DFT results

According to r2SCAN meta-GGA, AsPSbY3 (P4/mmm) (SL with (m, n) = (1, 1)) has a volume of 25.9 Å³ per atom.

At the PET-OMAD-S (machine-learned potential) level, H8Lu2Sr (P4/mmm) shows a volume of 13.0 Å³ per atom.

At the PET-OMAD-S (machine-learned potential) level, H8LuSrY (Pmmm) (SL with (m, n) = (1, 1)) shows a volume of 13.7 Å³ per atom.

At the r2SCAN-L level, AuPd (P-3m1) (SL with (m, n) = (3, 3)) shows a volume of 16.8 Å³ per atom.

According to DFT (PBEsol), LaYAl2O6 (P4/mmm) (1 + 1 superlattice) has a volume of 10.3 Å³ per atom.

At the DFT (PBEsol) level, InMg2OSr (P4/mmm) shows a volume of 20.3 Å³ per atom.

At the DFT (PBEsol) level, CsPZn (P63/mmc) shows a volume of 27.4 Å³ per atom.

According to DFT (PBEsol), GeSSc2 (R-3m) has a volume of 18.6 Å³ per atom.

According to GFN1-xTB (tight binding), AsGa4P2Sb (Cm) (SL with (m, n) = (1, 1)) has a volume of 24.3 Å³ per atom.

According to PET-OMat-S (machine-learned potential), hübnerite (MnO4W) (remark: not the ground state) has a volume of 12.2 Å³ per atom. As measured, it has a volume of 11.53 Å³/atom (diffraction).

At the DFT (PBEsol) level, MgMnO8W2 (P-1) (SL with (m, n) = (2, 2)) (remark: not the ground state) shows a volume of 11.0 Å³ per atom.

According to DFT (PBEsol), Ba2Au3Al4As (P-4m2) has a volume of 22.1 Å³ per atom.

At the r2SCAN meta-GGA level, BiGeS2ScTe2 (Pmm2) (SL with (m, n) = (2, 2)) shows a volume of 29.3 Å³ per atom.

According to r2SCAN meta-GGA, Ag4SSe4Si2Te (Pmc21) (SL with (m, n) = (2, 2)) has a volume of 25.0 Å³ per atom.

According to DFT (PBEsol), Cu5Mn2Ni5 (Pmc21) (SL with (m, n) = (2, 2)) has a volume of 11.1 Å³ per atom.

According to SevenNet-0+D3(BJ) (machine-learned potential), CuAgC4N6 (Amm2) (2 + 2 superlattice) (remark: doubtful: it relaxed to a cell whose proportions differ from the given one's by over 8%) has a volume of 13.7 Å³ per atom.

According to r2SCAN meta-GGA, Co2Cu2NbTi (P-3m1) has a volume of 12.7 Å³ per atom.

At the GAM level, AgAu4Ta (P4/mmm) shows a volume of 18.4 Å³ per atom.

According to r2SCAN meta-GGA, CsKN4Nb2 (F-43m) has a volume of 21.8 Å³ per atom.

At the HSE06 hybrid DFT level, ordered Mg0.5Zn0.5O (P4/mmm) (SL with (m, n) = (3, 3)) shows a volume of 9.6 Å³ per atom.

According to r2SCAN+rVV10, PbSnTi6 (Pm-3) (SL with (m, n) = (1, 1)) has a volume of 17.9 Å³ per atom.

According to DFT (PBEsol), Co2CuPdPtSi (Pmm2) (SL with (m, n) = (1, 1)) has a volume of 13.9 Å³ per atom.

According to SevenNet-0 (machine-learned potential), GaInPSb (P2221) has a volume of 28.1 Å³ per atom.

According to r2SCAN meta-GGA, V4MoWMnFe (Pmm2) (1 + 1 superlattice) (remark: doubtful: the cells may be in different spin or electronic states, so their differences needn't come from the stated change) has a volume of 13.0 Å³ per atom.

At the r2SCAN meta-GGA level, Bi2CuFe3Sb2Te4 (P1) (SL with (m, n) = (2, 2)) (remark: not the ground state) shows a volume of 30.4 Å³ per atom.

At the r2SCAN meta-GGA level, Bi2NiSn (P3m1) shows a volume of 30.9 Å³ per atom.

At the r2SCAN meta-GGA level, FeIrRh6 (P-6m2) (SL with (m, n) = (1, 1)) (remark: doubtful) shows a volume of 13.8 Å³ per atom.

According to r2SCAN meta-GGA, Mg2Zn2SSe3 (P-421m) (2 + 2 superlattice) has a volume of 23.5 Å³ per atom.

According to DFT (PBEsol), AlB2-type B2Nb has a volume of 9.1 Å³ per atom.

According to DFT (PBEsol), CuGePZr (P4/nmm) has a volume of 15.3 Å³ per atom.

According to SG4, Ag3Cu3In2 (R-3m) (SL with (m, n) = (2, 2)) has a volume of 15.8 Å³ per atom.

At the MACE-MPA-0 (machine-learned potential) level, Ca4CdPbSn (R3m) (SL with (m, n) = (1, 1)) shows a volume of 31.9 Å³ per atom.